orthorhombic PtPd3Ni2Si3 [Amm2], +1% [100] uniaxial strain / MS2 / density of states within about 0.2 eV of the Fermi level 0.211 states/eV per atom
trigonal ZnAl2 [P-3m1] / LDA / lowest optical phonon at the zone centre (negative if imaginary) 91.77 cm⁻¹
trigonal silicon diselenide (SiSe2) [P3121] / LDA / lowest optical phonon at the zone centre (negative if imaginary) 33.66 cm⁻¹
ZrTaSi4 [C2/m] / PBEsol / formation energy -0.6 eV per atom
rhombohedral Al2B3N5 [R3m], -1.5% [0001] uniaxial strain / PBEsol / lattice constant a 2.790 Å / lattice constant c 33.79 Å / density 3.422 g/cm³ / mean distance to the nearest neighbour 1.611 Å / shortest distance from B to its first shell of neighbours 1.506 Å / longest distance from B to its first shell of neighbours 1.692 Å
Sr2NCl [R-3m], -1.5% biaxial strain in the (0001) plane / PBE / strain normal to the (0001) plane 0.862 %
K2Fe2Co [Cmce] / PBE / largest spin moment on one atom 2.760 μB
trigonal H2NiO2 [P-3m1], pressure: 0.5 GPa / LDA+U / theoretical band gap 3.4 eV; vs observed: H2NiO2 (P-3m1): optical gap = 3.7 eV (approximate, p-type, discharged electrode material, optical absorption)
Na2La2Ti3O10 [I4/mmm] / PBEsol / electron effective mass 0.58 electron masses
tetragonal strontia (SrO) [P4/nmm] / HSE06 / theoretical smallest direct gap 5.016 eV; vs observed: SrO (phase not stated): smallest direct gap = 5.79 eV (2 K, at X)
Sc2ZrAs2S2 [Pmmm] / SevenNet-l3i5 (machine-learned potential) / formation energy -1.3 eV per atom
BN [F-43m] / PBEsol (remark: doubtful: it includes the strain energy of another functional's geometry) / energy relative to the P-6m2 structure -34.13 meV/atom
monoclinic W4S3Se5 [Cm], biaxially strained by +1.5% in the (100) plane / PBE+D3(BJ) / longest distance from Se to its first shell of neighbours 2.546 Å / strain normal to the (100) plane -0.531 %
trigonal ZnSiSb2 [P3m1] / LDA / density of states within about 0.2 eV of the Fermi level 0.309 states/eV per atom / mean Fermi velocity 3.909 10⁵ m/s
monoclinic phosphorus pentachloride (PCl5) [P21/c] / HSE06 / theoretical smallest direct gap 3.891 eV
monoclinic MgCd2HgTe4 [Cm], +1.2% [001] uniaxial strain / WC / hole mass (harmonic mean over directions) 0.168 m_e / energy relative to the unstrained cell 0.533 meV/atom / uniaxial stress, positive in tension 0.417 GPa
NbW2S6, 2D form, uniaxial strain εxx = +1.2%, x ∥ shortest lattice vector / LDA / work function 6.0 eV
GeSiO4 [Cmmm], +1.2% uniaxial strain along [100] / r2SCAN / theoretical band gap 4.0 eV
PbGeO4 [Pmn21] / HSE06@PBE (remark: doubtful: the step to a band edge, which was taken from another method's bands, may not hold here) / theoretical band gap 0.0 eV
Hf2SSe3 [P3m1] / PBE+D3(BJ) / lowest optical phonon at the zone centre (negative if imaginary) 23.61 cm⁻¹
rutile stannic oxide, biaxially strained by +1.2% in the (110) plane / HSEsol (remark: doubtful: it includes the strain energy of another functional's geometry) / energy relative to the unstrained cell 15.69 meV/atom
Ge2SiN4 [R3m] / PBE0@PBE / theoretical band gap 3.8 eV
tetragonal strontium magnesium tungstate, biaxially strained by -1% in the (001) plane / PBE0 / theoretical band gap 5.2 eV; vs observed: unstrained Sr2MgWO6 (I4/m): band gap = 3.6 eV (powder, diffuse reflectance)
monoclinic InGa7P5As3 [Cm], +1% [010] uniaxial strain / GFN1-xTB (tight binding) / volume 23 Å³ per atom